Calculated properties

crystal, symmetry, system, observed, functional, remark, result
Y2Ga, I4/mcm, -, -, r2SCAN, -, "density of states within about 0.2 eV of the Fermi level 1.318 states/eV per atom; Drude plasma energy (mean over directions) 3.035 eV; Drude plasma energy (in the basal plane) 2.473 eV; Drude plasma energy (along c) 3.926 eV; resistivity times mean free path, ρλ (mean over directions) 17.17 10⁻¹⁶ Ω m²; resistivity times mean free path, ρλ (in the basal plane) 20.65 10⁻¹⁶ Ω m²"
trigonal KRbTeSe, P3m1, -, -, PBEsol, -, volume 39.4 Å³/atom
tetragonal Cu3In, I4/mmm, -, -, r2SCAN+rVV10, -, density of states within about 0.2 eV of the Fermi level 0.266 states/eV per atom; mean Fermi velocity 12.69 10⁵ m/s
monoclinic ordered Si0.5Sn0.25Ge0.25, Cc, under uniaxial strain of +1% in the [001] direction, -, r2SCAN, -, volume 24.1 Å³/atom
orthorhombic VNiIrPt, Pmmm, -, -, r2SCAN, -, density of states within about 0.2 eV of the Fermi level 0.766 states/eV per atom; mean Fermi velocity 3.519 10⁵ m/s; spin polarisation near the Fermi level 15.59 %; largest spin moment on one atom 0.871 μB
thortveitite (scandium disilicate), C2/m, under 3 GPa, "Sc2Si2O7 (C2/m) at ambient pressure: thermal conductivity = 9.3 W/(m K) (polycrystal, 295 K, steady-state thermoreflectance)", r2SCAN, -, lowest optical phonon at the zone centre (negative if imaginary) 140.3 cm⁻¹; mean lattice thermal conductivity at 300 K 10.86 W/(m K); mean lattice thermal conductivity at 300 K with a single isotope of each element 10.88 W/(m K)
LaNbO4, I41/amd, -, "LaNbO4 (monoclinic fergusonite, C2/c): band gap = 4.35 eV (powder, UV-vis diffuse reflectance)", HSEsol, -, theoretical band gap 5.66 eV
orthorhombic scandium vanadate (ScVO4), Cmcm, -, -, PET-OMAD-S (machine-learned potential), -, shear modulus (Hill average) 46.37 GPa; Young's modulus (Hill average) 117.5 GPa; energy relative to the I41/a structure -7.91 meV/atom; Poisson's ratio (Hill average) 0.267; longitudinal speed of sound in a polycrystal 6.524 km/s; transverse speed of sound in a polycrystal 3.681 km/s
SnPbGe2, P3m1, -, -, AM05, doubtful: it includes the strain energy of another functional's geometry, energy of formation 0.16 eV/atom
tetragonal NaZnAs, P4/nmm, -, -, PBEsol, -, energy of formation -0.39 eV/atom
cubic V2MoFe, Fm-3m, -, -, HSE06, -, volume 12.7 Å³/atom
cubic Li3Tl, Fm-3m, "+1% (111) biaxial strain, out-of-plane dimension fixed", -, PET-OMAD-S (machine-learned potential), without LO-TO splitting, top optical phonon 342 cm-1
monoclinic Cs2KCo3Se6, C2/m, (100) in-plane biaxial strain of +2.4%, -, HSE06, -, volume 23.5 Å³/atom
tetragonal Zr2AgIn, P4/mmm, -, -, r2SCAN+rVV10, -, energy of formation -0.24 eV/atom
trigonal YScCu2Ga2, P-3m1, under 3 GPa, -, SevenNet-0 (machine-learned potential), -, volume 17.2 Å³/atom
monoclinic Pt3Pd6TlCd2, C2/m, -, -, MACE-MPA-0 (machine-learned potential), -, elastic Debye temperature 233.8 K
orthorhombic ordered MoAs0.5P0.5, Imm2, -, -, HSE06, -, volume 15.0 Å³/atom
Cd2Hg2STe3, P3m1, -, -, LDA, -, volume 31.4 Å³/atom
monoclinic Mn3ZnS2Te2, Pm, under +1.2% shear between [001] and [010], -, HSE06, -, largest spin moment on one atom 4.525 μB; energy relative to the unstrained cell 0.145 meV/atom; shear stress 0.146 GPa
trigonal HfVPtS6, P3m1, keeping the HfNbPtS6 lattice, -, rVV10, -, lowest optical phonon at the zone centre (negative if imaginary) -156.4 cm⁻¹
tetragonal LiLa2AuO2Te2, P-4m2, -, -, MVS, -, theoretical smallest direct gap 2.284 eV
monoclinic Rb3LaI6, C2/m, -, -, PBEsol, without LO-TO splitting, top optical phonon 138 cm-1
tetragonal CoCuAl, I4mm, under uniaxial strain of -2.4% in the [110] direction, -, PBEsol, -, "density of states within about 0.2 eV of the Fermi level 0.543 states/eV per atom; mean Fermi velocity 3.537 10⁵ m/s; Drude plasma energy (mean over directions) 4.496 eV; resistivity times mean free path, ρλ (mean over directions) 11.31 10⁻¹⁶ Ω m²; energy relative to the unstrained cell 4.169 meV/atom; uniaxial stress, positive in tension -4.702 GPa"
hexagonal Cd2Al, P-62m, keeping the Ag2Al lattice, -, HSE06, "doubtful: differences from other cells or methods may come from unequal k-meshes, smearings or other settings", density of states within about 0.2 eV of the Fermi level 0.305 states/eV per atom